r2SCAN gives ThWN3 (Pm-3m) a volume of 12.5 Å³ per atom.
r²SCAN+U predicts that K3FeO4 (P212121) has a volume of 16.9 Å³ per atom. When K3FeO4 (Pnma) is measured, the volume is 17.15 Å³/atom (diffraction).
r²SCAN+rVV10 predicts that Ag3VSe4 (P-43m) has a volume of 28.3 Å³ per atom.
r²SCAN+rVV10 gives RuN3F2 (C2/m) a volume of 14.4 Å³ per atom.
r2SCAN predicts that TiSnO4 (Cmmm) has a volume of 11.3 Å³ per atom.
r²SCAN+rVV10 predicts that KSbS2 (Cc) has a volume of 29.7 Å³ per atom.
HSE06+D3 gives CaSnS3 (Pnma) a volume of 20.4 Å³ per atom.
r2SCAN gives Ag2CdSnSe4 (P2/m) a volume of 22.4 Å³ per atom.
r²SCAN+U+rVV10 predicts that Cu(CO2)(BF4) (C2) has a volume of 15.4 Å³ per atom.
r2SCAN gives weberite-type Y3TaO7 (C2221) a volume of 13.3 Å³ per atom. In the lab, Y3TaO7 (C2221) shows a volume of 13.17 Å³/atom (diffraction).
r2SCAN predicts that HfTi3Ir4GeSb3 (P-42m) has a volume of 19.2 Å³ per atom.
r2SCAN gives Cs6O (Fd-3m) a volume of 102.8 Å³ per atom.
HSE06 gives Cs2Nd2(SeO3)(TeO3)I4 (Pm) a volume of 32.4 Å³ per atom.
r2SCAN gives ThSc3Ru4 (R-3m) a volume of 17.6 Å³ per atom.
r2SCAN gives Re2BeB2 (P4/mbm) a volume of 9.5 Å³ per atom.
r2SCAN predicts that Ra2TiO4 (P21/c) has a volume of 19.0 Å³ per atom.
r2SCAN gives Be6TiGe2O12 (P-1) a volume of 9.6 Å³ per atom.
r²SCAN+rVV10 predicts that Tl2ReTcS4 (R-3) has a volume of 22.7 Å³ per atom.
r²SCAN+rVV10 gives PbInSeI (R3m) a volume of 34.4 Å³ per atom.
r²SCAN+U gives K5Ni6O12 (P1) a volume of 15.3 Å³ per atom.
r²SCAN+rVV10 gives Li2Cd5SiTe8 (I-4m2) a volume of 32.6 Å³ per atom.
OFR2 predicts that Mn2OsGa (F-43m) has a volume of 12.8 Å³ per atom.
HSE06 predicts that Zn2S (Pa-3) has a volume of 19.5 Å³ per atom.
r2SCAN predicts that Heusler DyPd2Sn has a volume of 19.1 Å³ per atom. As measured, it has a volume of 18.97 Å³/atom (diffraction).
r2SCAN gives Ba2AgCd2V3O12 (I41/acd) a volume of 14.8 Å³ per atom.
r²SCAN+rVV10 gives MgBe2Si2 (P-3m1) a volume of 15.1 Å³ per atom.
r2SCAN predicts that PbU2O2 (I4/mmm) has a volume of 20.5 Å³ per atom.
rev-vdW-DF2 predicts that SbTe5 (P2/m) has a volume of 32.0 Å³ per atom.
r²SCAN+rVV10 gives Li3SnGe2 (Cmcm) a volume of 18.5 Å³ per atom.
rev-vdW-DF2 predicts that TlBiO2 (Pm) has a volume of 20.0 Å³ per atom.
HSE06 gives Na2Hf3O6(O2) (C2/m) a volume of 15.7 Å³ per atom.
r²SCAN+rVV10 predicts that LaBiOSe2 (R-3m) has a volume of 24.9 Å³ per atom.